DFT results

We ran evGW0 on ordered BeSe0.25S0.75 in P-43m and found that its theoretical band-gap energy is 4.49 eV.

When the (112) surface of Ba2LaCu2TaO9 in P4/mmm is calculated with DFT (r2SCAN), the surface formation energy is 1.15 J m⁻².

When the (010) surface of Ag2MoO4 (silver(I) molybdate) in Pnma (slab: large) is calculated with the study of adsorption in HSE06+D4 (starting from r2SCAN+rVV10's structures), the ΔE_ads(CO) at the HSE06-D4 level is -0.84 eV, the ΔE_ads(H2O) at the HSE06-D4 level is -0.63 eV and the E_ads(CO) − E_ads(H2O) (HSE06+D4) is -0.21 eV.

We ran vdW-DF-cx on Bi3SbTeSe3S4 in Cm and found that its ΔE_f is -0.28 eV/atom.

When Cu2CdGeTe3Se in Cm is calculated with HSE06+D3, the theoretical band-gap energy is 0.79 eV.

When Ba2GaGeN in P2_1/m is calculated with hybrid DFT (HSE06), the theoretical minimum direct band gap is 0.80 eV and the theoretical electronic band gap E_g with SOC included is 0.38 eV.

We ran hybrid DFT (HSE06) on W12Te2Se11S11 in P31m and found that its theoretical band-gap energy is 1.00 eV.

We ran DFT (r2SCAN) on PbMg2ZrO6 in R-3 and found that its theoretical band-gap energy is 2.50 eV.

We ran hybrid DFT (HSE06) on Cu2GeTeS2 in Imm2 and found that its total magnetic moment per atom is 0.00 μB per atom.

When the (100) surface of A15 Mo3Ge in Pm-3n is calculated with DFT (r2SCAN), the workfunction is 4.34 eV.

When LaO (lanthanum monoxide) in P-3m1 is calculated with r2SCAN+rVV10 (remark: the magnetic order is undecided), the total magnetic moment per atom is 0.07 μB per atom.

We ran DFT (r2SCAN) on GeVO4 in Cmmm and found that its ΔE_f is -2.21 eV/atom.

When the (010) surface of La2SiSb in Cmcm is calculated with DFT (r2SCAN), the surface formation energy is 0.57 J m⁻².

In experiments on InP (P63mc), the band gap is 1.42 eV (nanostructure, 300 K, photoluminescence). When wurtzite indium(III) phosphide is calculated with hybrid DFT (HSE06), the theoretical minimum direct band gap is 1.48 eV.

When NaFe10Co12Bi2 in Pmmm is calculated with DFT (r2SCAN) (remark: the magnetic order is undecided), the total magnetic moment per atom is 2.04 μB per atom.

When WRe in P4_2/mmc is calculated with DFT (r2SCAN), the crystallographic density D_x is 19.89 g/cm3, the cohesive energy (E_coh) is 7.69 eV/atom and the DOS at E_F is 0.844 per eV per atom.

When La3YIr2 in R-3m is calculated with DFT (r2SCAN), the ΔE_f is -0.67 eV/atom.

When LaSn4Te2 in P-3m1 is calculated with DFT (r2SCAN), the ΔE_f is -0.63 eV/atom.

We ran DFT (r2SCAN) on the (012) surface of WNiPd in Pmmn (no spin) and found that its surface formation energy is 2.59 J m⁻².

We ran hybrid DFT (HSE06) on ordered Ge0.1Si0.9 in Pbam (no spin) and found that its theoretical minimum direct band gap is 1.39 eV and its crystallographic density D_x is 2.62 g/cm3.

When SrCoGa6 in P4/mmm is calculated with DFT (r2SCAN), the compression modulus is 77 GPa.

When CdSe3I2 in P-1 is calculated with hybrid DFT (HSE06), the theoretical minimum direct band gap is 2.72 eV.

We ran DFT (r2SCAN) on ordered Sr0.5Ca0.5UO4 in R-3m and found that its ΔE_f is -3.46 eV/atom.

We ran r2SCAN+U on Li4WO5 in P-1 and found that its volume per atom is 8.9 Å³ per atom.

When the (001) surface of Ba4Zr2Nb10O17F2 in I4/mmm is calculated with DFT (r2SCAN), the workfunction is 2.65 eV.

We ran DFT (r2SCAN) on the (100) surface of PtCu in P4/mmm and found that its surface formation energy is 1.93 J m⁻².

When Sb2OSe2 in C2/m is calculated with r2SCAN+D4, the compression modulus is 28 GPa.

When Rb5Gd2Sc3O10 in Cmcm is calculated with an estimate of Ce³⁺'s light (r2SCAN+U ΔSCF and a learned potential's force constants), the predicted Stokes shift ΔS of the Ce³⁺ activator is 0.29 eV and the estimated bandwidth of each component of the Ce³⁺ emission doublet at 300 K is 237 meV.

When ErAuSn in P6_3mc is calculated with DFT (r2SCAN), the ΔE_f is -0.89 eV/atom.

We ran hybrid DFT (HSE06) on ordered BaZr0.75Ti0.25O3 in I4mm and found that its total magnetic moment per atom is 0.00 μB per atom.

We ran hybrid DFT (HSE06) on HfTaC2 in R-3m and found that its theoretical band-gap energy is 0.00 eV.

We ran DFT (r2SCAN) on Zr4Pb3CN in P6_3mc and found that its volume per atom is 20.6 Å³ per atom.